DFT results

We ran PBEsol+D3 on a (100)-oriented tetragonal Sr1 Te2 surface in I4/mcm (d_slab = 10.4 Å) and found that its theoretical smallest direct gap is 1.173 eV.
We ran HSE06 on Pb4SnTe5 in I4/mmm and found that its theoretical smallest direct gap is 0.869 eV. When Pb0.8Sn0.2Te (alloy, Fm-3m) is measured, the band gap is 0.21 eV (300 K, p-type, electrolyte contact, near-surface region, capacitance-voltage extrapolation).
When a (100)-oriented tetragonal Cs2 I4 Mg1 surface in I4/mmm (d_slab = 14.5 Å) is calculated with HSE03, the theoretical smallest direct gap is 3.458 eV.
We ran r2SCAN+D3(BJ) on Sb2SeTe2 in C2/m (remark: doubtful: the gap is so narrow that the bands may be crossed or inverted) and found that its theoretical smallest direct gap is 0.049 eV. Experiment gives Sb2SeTe2 (R-3m) a band gap of 0.34 eV (296 K, optical transmission).
We ran HSE06 on a (112̄0)-oriented rhombohedral ordered Cd₀.₂₅Hg₀.₇₅Te surface in R3m (d_slab = 4.6 Å) and found that its theoretical smallest direct gap is 2.108 eV.
When a (101̄0)-oriented trigonal F6 Na2 Th1 surface in P321 (d_slab = 15.6 Å) is calculated with HSE06, the theoretical smallest direct gap is 8.623 eV.
We ran PBEsol on a (110)-oriented tetragonal O1 Zn1 surface in I4cm (d_slab = 13.5 Å) and found that its theoretical smallest direct gap is 1.273 eV. Experimentally, bulk O1 Zn1 (P63mc) has a band gap of 3.2 eV (bulk).
When a (100)-oriented tetragonal La1 O1 P1 Zn1 surface in P4/nmm (d_slab = 10.0 Å) is calculated with N12-SX, the theoretical smallest direct gap is 1.968 eV. In the lab, bulk La1 O1 P1 Zn1 (P4/nmm) shows a band gap of 1.5 eV (approximate).
When a (112̄0)-oriented rhombohedral As1 B4 P1 Sb2 surface in R3m (d_slab = 8.7 Å) is calculated with HSE06, the theoretical smallest direct gap is 1.203 eV.
We ran r2SCAN on a (001)-oriented monoclinic O3 Sr1 Zr1 surface in C2/c (d_slab = 11.1 Å) and found that its theoretical smallest direct gap is 3.925 eV.
We ran HSE06 on a (010)-oriented orthorhombic Ag1 Nb1 Rb2 S4 surface in Fddd (d_slab = 6.8 Å) and found that its theoretical smallest direct gap is 3.160 eV.
When a (010)-oriented orthorhombic Hg1 Te3 Zn2 surface in Imm2 (d_slab = 13.2 Å) is calculated with HISS+SOC, the theoretical smallest direct gap is 1.873 eV.
When the (101) surface of SnGe4 in I41/a (9.9 Å film, hydrogen-capped) is calculated with HSE06, the theoretical smallest direct gap is 1.880 eV.
When monoclinic Pb1 Sn5 Te6 in C2/m is calculated with HSEsol, the theoretical smallest direct gap is 0.372 eV.
When trigonal ordered Mg₀.₅Cd₀.₂₅Zn₀.₂₅O in P3m1 is calculated with HSEsol, the theoretical smallest direct gap is 2.165 eV.
When a (100)-oriented tetragonal B2 C2 Sr1 surface in P4/mbm (d_slab = 8.1 Å) is calculated with r2SCAN+D3(BJ)-ATM+SOC, the theoretical smallest direct gap is 1.779 eV.